crystal; symmetry; case; method; result; experiment
Sc5Co2; C2/c; (111) surface, no spin; r²SCAN; E_surf 1.27 J/m^2; -
NbGe₂; P6₂22, no. 180; -; r²SCAN; bulk elastic modulus 155 GPa; -
KP; P2₁2₁2₁, no. 19; -; r²SCAN; calculated band gap 1.36 eV; -
Zn₅Au₅Ca₂; Pmmm, no. 47; -; r²SCAN; "density 10.32 g/cc; energy above the convex hull of competing phases 17 meV atom⁻¹; cohesive energy 2.88 eV/atom; density of states at the Fermi level 0.37 per eV per atom"; -
Ge5Te6; P-31c; -; HSE06; calculated min. direct gap 0.85 eV; -
HfN; P63/mmc; (10-12) surface; r²SCAN; E_surf 2.07 J/m^2; -
wurtzite-stannite MnCu₂GeSe₄; -; -; r²SCAN; "shear elastic modulus 24 GPa; tensile modulus 64 GPa"; -
MgNb2O6; Pbcn; -; HSE06; atomic volume 11.3 A^3/atom; volume 11.31 Å³/atom (diffraction)
Ag₃Li; Pm3̄m, no. 221; -; r²SCAN; "shear elastic modulus 25 GPa; tensile modulus 67 GPa"; -
ZnNa₂S₂; Ibam, no. 72; -; r2SCAN+rVV10; "density 2.84 g/cc; energy above the convex hull of competing phases 13 meV atom⁻¹; cohesive energy 3.19 eV/atom"; -
Ga₄Co₃Li(001) surface; Pmmm, no. 47; -; r²SCAN; meta-GGA (r2SCAN) adsorption energy for *O -1.574 eV; -
AlNb₂B₆(0001) surface; P6/mmm, no. 191; -; r²SCAN; E_surf 1.34 J/m^2; -
Bi2Te3; P21/m; -; r2SCAN+rVV10; magnetization M 0.00 μ_B/atom; -
double perovskite NbInBa₂O₆; -; -; r²SCAN; "single-particle level of the hole polaron measured from the VBM 1.48 eV; self-trapping energy E_ST of a hole 0.41 eV"; -
AgIn5Se4S4; P-42m; -; r2SCAN+rVV10; "density 4.98 g/cc; energy above the convex hull of competing phases 36 meV atom⁻¹; cohesive energy 3.45 eV/atom"; -
double perovskite UZnBa₂O₆; -; -; HSE06; enthalpy of formation -2.89 eV/atom; -
LaSb3O9; Cmcm; -; HSE06; calculated band gap 3.60 eV; -
Hg₃MgS₄; I4̄2m, no. 121; neutral missing S atom; r2SCAN+rVV10; vacancy-induced change in total magnetic moment 0.00 μ_B; -
SnSrSb₂; R3̄m, no. 166; -; r2SCAN+rVV10; "density 5.79 g/cc; energy above the convex hull of competing phases 217 meV atom⁻¹; cohesive energy 3.16 eV/atom; density of states at the Fermi level 0.61 per eV per atom"; -
SnPt₂Tb; P6₃/mmc, no. 194; -; r²SCAN; atomic volume 20.2 A^3/atom; -
Pd₆FeTa; P4/mmm, no. 123; -; r²SCAN; "shear elastic modulus 77 GPa; tensile modulus 205 GPa"; -
Mg₂Si₂As₃P; C2, no. 5; -; r²SCAN; r2SCAN electronic dielectric constant 8.46; -
AgSbSe; Pnma, no. 62; S in an interstitial position; the study of a defect (r2SCAN+rVV10, against HSE06's band edges); "E_form (mid-gap Fermi level, growth conditions favoring the defect) 1.38 eV; interstitial E_f at E_F = E_g/2 (elemental chemical potential) 0.85 eV"; -
LiNiMnO4; Imma; -; HSE06; magnetization M 0.57 μ_B/atom; -